Simulation summary

hexagonal NiAuPd3Al [P-6m2, No. 187] was studied in TASK (remark: doubtful), where its density of states within about 0.2 eV of the Fermi level equals 0.350 states/eV per atom.

tetragonal Sr2PtAuIn12 [I4/mmm, No. 139] was studied in PET-OMAD-S (machine-learned potential), where its formation energy equals -0.32 eV/atom.

tetragonal Fe2Ni9Si [P4/mmm, No. 123] was studied in optB88-vdW, where its density of states within about 0.4 eV of the Fermi level equals 0.908 states/eV per atom, its spin polarisation near the Fermi level equals -43.62 % and its largest spin moment on one atom equals 2.820 μB.

rhombohedral TaAlCo3Ni [R3m, No. 160] was studied in SOGGA (remark: doubtful: it includes the strain energy of another functional's geometry), where its formation energy equals -0.29 eV/atom.

Ni8GaGe2 [Immm] was studied in PBEsol, where its formation energy equals -0.29 eV/atom.

MgNiN [P4/mmm] was studied in vdW-DF3-opt1, where its elastic constant C33 equals 599.5 GPa, its elastic constant C44 equals 47.35 GPa, its Poisson's ratio (Hill average) equals 0.276, its longitudinal speed of sound in a polycrystal equals 7.104 km/s, its transverse speed of sound in a polycrystal equals 3.950 km/s and its elastic Debye temperature equals 582.0 K.

monoclinic Pt2Zr2MoWS12 [C2, No. 5] was studied in rev-vdW-DF2, where its mean distance from the Zr site to its 6 nearest neighbours equals 2.572 Å.

CuCNO [P63mc] was studied in PBEsol, where its volume equals 11.9 Å³/atom.

In experiments on unstrained Au3Mg (Cmcm), the volume is 16.92 Å³/atom (diffraction). Within MACE-MPA-0 (machine-learned potential), tetragonal Au3Mg [I4/mmm, No. 139] (uniaxial strain ∥ [001]: +1%) is found to have a volume of 17.9 Å³/atom.

trigonal RbLiGeF6 [P312, No. 149] was studied in SevenNet-l3i5 (machine-learned potential), where its elastic constant C44 equals 14.26 GPa, its Poisson's ratio (Hill average) equals 0.290, its longitudinal speed of sound in a polycrystal equals 3.864 km/s, its transverse speed of sound in a polycrystal equals 2.102 km/s and its elastic Debye temperature equals 275.9 K.

orthorhombic CaPdSn2 [Pnma, No. 62] was studied in PET-OMAD-S (machine-learned potential), where its formation energy equals -0.68 eV/atom.

hexagonal Mn4GaC2As [P-6m2, No. 187] (at 3 gigapascals) was studied in r2SCAN, where its density of states within about 0.2 eV of the Fermi level equals 0.444 states/eV per atom, its spin polarisation near the Fermi level equals -24.53 % and its largest spin moment on one atom equals 2.535 μB.

tetragonal Ti4CoCu8Al3 [P4/mmm, No. 123] was studied in PBEsol, where its lattice constant a equals 2.874 Å, its lattice constant c equals 25.40 Å, its density equals 6.646 g/cm³, its mean distance to the nearest neighbour equals 2.539 Å, its shortest distance from Ti to its first shell of neighbours equals 2.618 Å and its longest distance from Ti to its first shell of neighbours equals 3.242 Å.

Within PET-OMat-S (machine-learned potential), rhombohedral Ta5Sn2C3 [R-3m, No. 166] is found to have an elastic constant C44 of 99.83 GPa, a Poisson's ratio (Hill average) of 0.297, a longitudinal speed of sound in a polycrystal of 4.760 km/s, a transverse speed of sound in a polycrystal of 2.557 km/s and an elastic Debye temperature of 346.1 K.

monoclinic Ag7Ni3 [C2/m, No. 12] was studied in PBEsol, where its density of states within about 0.2 eV of the Fermi level equals 0.671 states/eV per atom.

rhombohedral In2Al3P5 [R3m, No. 160] (+2% biaxial (0001) strain at constant perpendicular cell length) was studied in PBEsol, where its mean electron effective mass equals 0.37 m_e.